Computed values

With vdW-DF3-opt2, we obtain for tetragonal Fe₂Ge₃ (P4̄c2, tetragonal) a spin contribution to the Fe magnetic moment of 0.00 Bohr magnetons. Calculations on MoPt2-type VPt2 (Immm) with HSE06 yield an E_f of -0.7 eV/atom. As measured, VPt2 (Immm) has a formation enthalpy of -111.6 kJ/mol (direct synthesis calorimetry at 1473 K). With optB86b-vdW, we obtain for C15 ZrV2 (Fd-3m) a longitudinal sound velocity of 4.97 km s⁻¹, a transverse speed of sound of 1.35 km s⁻¹ and a Debye temperature θD of 180 K. In experiments on it, the Debye temperature is 230 K (from the room-temperature elastic constants, on a polycrystal). Calculations on Th3P4-type Nd₃Te₄ with r2SCAN (remark: 4f levels left out) yield a calculated bandgap energy of 0.0 eV. With LDA, we obtain for rock-salt TiN (Fm-3m) a bulk modulus K of 322 GPa. When TiN (Fm-3m) is measured, the bulk modulus is 318 GPa (rock-salt). With PBE, we obtain for Sn4As3 (R-3m) an a-axis lattice constant of 4.150 Å and a c-axis length of 36.819 Å. As measured, it has a = 4.09, c = 36.06 Å (laitakarite type). Calculations on Na2SiO3 (Cmc21) with BLYP yield an a-axis lattice constant of 10.657 Å, a cell length b of 6.181 Å and a c-axis length of 4.914 Å. Measurements on it find a = 10.43, b = 6.02, c = 4.81 Å (diffraction, on the paper's own axes). With PBE0, we obtain for beta-K3AlF6 (I4/m) an a-axis lattice constant of 13.404 Å and a c-axis length of 8.640 Å. With r2SCAN+D4, we obtain for orthorhombic GdAlO₃ an elastic stiffness coefficient c33 of 402 GPa, an elastic stiffness coefficient c44 of 150 GPa and an elastic stiffness coefficient c66 of 162 GPa. With G0W0 from PBE, we obtain for layered LiCoO2 (R-3m) (on the r2SCAN+U structure) a calculated bandgap energy of 2.1 eV. With r2SCANh, we obtain for spinel CdSc₂S₄ (structure from r2SCAN relaxation) a calculated Eg^dir of 1.98 eV. In experiments on it, the band gap is 2.3 eV (spinel). Calculations on cubic ThO₂ (structure from r2SCAN relaxation) with LC-ωPBE yield a calculated Eg^dir of 11.66 eV. Experiment gives ThO2 (Fm-3m) an optical gap of 6.0 eV (approximate value). With PBEsol, we obtain for orthorhombic YGa (Cmcm, orthorhombic) an atomic volume of 23 Å³/atom. Measurements on it find a volume of 23.79 Å³/atom (diffraction). With SCAN, we obtain for strontianite (SrCO₃) (Pnma, orthorhombic) an elastic stiffness coefficient c33 of 132 GPa, an elastic stiffness coefficient c44 of 43.3 GPa and an elastic stiffness coefficient c66 of 27.0 GPa. With G0W0 from HSE06, we obtain for spinel Sn₃N₄ (Fd3̄m, cubic) (structure from r2SCAN relaxation) a calculated bandgap energy of 1.9 eV. In the lab, it shows a band gap of 1.6 eV (γ, spinel, direct, approximate). Calculations on rhombohedral AgBiP₂Se₆ (R3̄, rhombohedral) with HSE06+D3 yield an E_f of -0.2 eV/atom. With PBE+D3, we obtain for hexagonal Gd₅Si₃ (P6₃/mcm, hexagonal) an a-axis lattice constant of 8.490 Å and a c-axis length of 6.255 Å. When it is measured, a = 8.51 Å. Calculations on rhombohedral ReCl₃ (R3̄m, rhombohedral) with r2SCAN yield an a-axis lattice constant of 10.268 Å and a c-axis length of 21.830 Å. Measurements on it find a = 10.33, c = 20.36 Å (diffraction). With BEEF-vdW, we obtain for D022 VPt₃ a spin contribution to the V magnetic moment of 1.07 Bohr magnetons and a spin contribution to the Pt magnetic moment of 0.07 Bohr magnetons. When VPt3 (phase not stated) is measured, the ordered moment is 1 μB (for V, 1.7 K, atomically ordered). Calculations on α-MnMoO₄ with r2SCAN yield an E_f of -2.1 eV/atom. In the lab, it shows a formation enthalpy of -1191.6 kJ/mol (monoclinic, 298 K). With vdW-DF2, we obtain for cubic K₂Cd(CN)₄ (Fd3̄m, cubic) an elastic stiffness coefficient c33 of 21.7 GPa, an elastic stiffness coefficient c44 of 2.0 GPa and an elastic stiffness coefficient c66 of 2.0 GPa. Calculations on orthorhombic Ag₈SiS₆ (Pna2₁, orthorhombic) with r2SCAN-L (remark: it relaxed far from the starting structure) yield an atomic volume of 20 Å³/atom. Measurements on Ag8SiS6 (Pna21) find a volume of 19.59 Å³/atom (diffraction). Calculations on delafossite AgInO₂ with r2SCAN+D3 yield an E_f of -1.3 eV/atom. Calculations on Ba2V4Te3O18 (C2/c) (on the r2SCAN structure) with mBJ yield a calculated bandgap energy of 3.4 eV.